At the PET-OMat-S (machine-learned potential) level, LiSrP (No. 166) shows a Hill-averaged shear modulus GH of 14.94 GPa, an aggregate Young's modulus Y (VRH) of 38.99 GPa, a C11 of 61.58 GPa, a C12 of 16.56 GPa, a C13 of 18.78 GPa and a C33 of 68.31 GPa. According to PET-MAD-S 1.6+D3(BJ) (machine-learned potential), BaRaSe2 (No. 123) (1/1 SL) has a Hill-averaged shear modulus GH of 23.60 GPa, an aggregate Young's modulus Y (VRH) of 58.34 GPa, a νH of 0.236, a polycrystalline longitudinal sound velocity of 3.442 km/s, a transverse wave speed cT in a polycrystalline solid of 2.022 km/s and a θD from the mean sound velocity of 199.4 K. At the PET-MAD-S 1.6 (machine-learned potential) level, VNb2 (No. 65) shows a Hill-averaged shear modulus GH of 23.71 GPa, an aggregate Young's modulus Y (VRH) of 67.22 GPa, a νH of 0.417, a polycrystalline longitudinal sound velocity of 4.619 km/s, a transverse wave speed cT in a polycrystalline solid of 1.739 km/s and a θD from the mean sound velocity of 229.8 K. According to PET-OMAD-S (machine-learned potential), Ti3VC2N2 (No. 99) has a Hill-averaged shear modulus GH of 175.4 GPa, an aggregate Young's modulus Y (VRH) of 431.8 GPa, a C11 of 506.9 GPa, a C12 of 199.4 GPa, a C13 of 114.5 GPa and a C33 of 538.7 GPa. At the LDA level, CuGa3As2Se2 (P-4m2) shows a Hill-averaged shear modulus GH of 36.88 GPa, an aggregate Young's modulus Y (VRH) of 94.80 GPa, a C11 of 129.5 GPa, a C12 of 34.33 GPa, a C13 of 57.05 GPa and a C33 of 106.7 GPa. At the PET-OMAD-S (machine-learned potential) level, 9R copper shows a Hill-averaged shear modulus GH of 52.98 GPa, an aggregate Young's modulus Y (VRH) of 142.4 GPa, a ΔE vs. FCC of 4.83 meV/atom, a νH of 0.344, a polycrystalline longitudinal sound velocity of 4.889 km/s and a transverse wave speed cT in a polycrystalline solid of 2.385 km/s. In experiments on Cu (Fm-3m), the shear modulus is 48.3 GPa (293 K, 99.9% purity), the Poisson's ratio is 0.35 (298 K), the longitudinal speed of sound is 4700 m/s (typical value) and the transverse speed of sound is 2.27 km/s (298 K). In experiments on Cu (fcc, Fm-3m), the Young's modulus is 125 GPa. According to PET-OMAD-S (machine-learned potential), MgGa2SiN4 (I-42m) has a Hill-averaged shear modulus GH of 92.08 GPa, an aggregate Young's modulus Y (VRH) of 235.8 GPa, a C11 of 273.2 GPa, a C12 of 124.3 GPa, a C13 of 150.8 GPa and a C33 of 215.3 GPa. According to PBEsol, KNaSnF6 (No. 149) has a Hill-averaged shear modulus GH of 10.36 GPa, an aggregate Young's modulus Y (VRH) of 26.83 GPa, a C11 of 44.05 GPa, a C12 of 22.41 GPa and a C13 of 14.18 GPa. At the MACE-MPA-0 (machine-learned potential) level, YAuSe2 (No. 166) shows a Hill-averaged shear modulus GH of 10.45 GPa, an aggregate Young's modulus Y (VRH) of 29.28 GPa, a C11 of 57.15 GPa, a C12 of 26.88 GPa, a C13 of 47.77 GPa and a C33 of 155.6 GPa. At the PET-OMAD-S (machine-learned potential) level, BaAl2S2Se2 (Cccm) shows a Hill-averaged shear modulus GH of 17.83 GPa, an aggregate Young's modulus Y (VRH) of 44.99 GPa, a νH of 0.262, a polycrystalline longitudinal sound velocity of 3.876 km/s, a transverse wave speed cT in a polycrystalline solid of 2.203 km/s and a θD from the mean sound velocity of 244.0 K. At the PBEsol level, silicon(IV) oxide (No. 9) shows a Hill-averaged shear modulus GH of 22.83 GPa, an aggregate Young's modulus Y (VRH) of 47.94 GPa, a νH of 0.050, a polycrystalline longitudinal sound velocity of 4.740 km/s and a transverse wave speed cT in a polycrystalline solid of 3.263 km/s. Experiment gives SiO2 (amorphous) a Poisson's ratio of 0.17, a longitudinal speed of sound of 5950 m/s (approximate, in silica optical fiber) and a transverse speed of sound of 3.76 km/s. Experiment gives SiO2 (amorphous, fused silica) a Young's modulus of 73.1 GPa (298 K). Experiment gives SiO2 (amorphous, glass) a shear modulus of 31 GPa. At the MACE-MPA-0 (machine-learned potential) level, CdHg2ZnTe4 (Pmm2) shows a Hill-averaged shear modulus GH of 14.58 GPa, an aggregate Young's modulus Y (VRH) of 38.59 GPa, a νH of 0.323, a polycrystalline longitudinal sound velocity of 2.940 km/s, a transverse wave speed cT in a polycrystalline solid of 1.503 km/s and a θD from the mean sound velocity of 153.2 K. At the PET-OMat-S (machine-learned potential) level, Ta2CrRh9 (No. 164) shows a Hill-averaged shear modulus GH of 147.6 GPa, an aggregate Young's modulus Y (VRH) of 367.2 GPa, a C11 of 460.0 GPa, a C12 of 140.5 GPa, a C13 of 116.2 GPa and a C33 of 481.8 GPa. At the PET-OMat-S (machine-learned potential) level, SrMgAuSi2 (No. 119) shows a Hill-averaged shear modulus GH of 45.61 GPa, an aggregate Young's modulus Y (VRH) of 111.5 GPa, a C11 of 123.9 GPa, a C12 of 29.52 GPa, a C13 of 40.00 GPa and a C33 of 137.3 GPa. According to r2SCAN, B8 baria has a Hill-averaged shear modulus GH of 29.90 GPa, an aggregate Young's modulus Y (VRH) of 79.17 GPa, a C11 of 114.9 GPa, a C12 of 65.97 GPa and a C13 of 35.91 GPa. In experiments on BaO (rock salt, Fm-3m), the shear modulus is 36.7 GPa (280 K, adiabatic, Hill average of single-crystal constants, ultrasonic pulse). At the PET-MAD-S 1.6+D3(BJ) (machine-learned potential) level, P8Se3S (No. 8) shows a Hill-averaged shear modulus GH of 26.68 GPa, an aggregate Young's modulus Y (VRH) of 60.98 GPa, a maximum phonon frequency at Γ (simulation cell) of 434.8 cm⁻¹, a ΔH_mix relative to P2Se (P21/m) and P2S (P21/m) of 0.387 meV/atom and a νH of 0.143.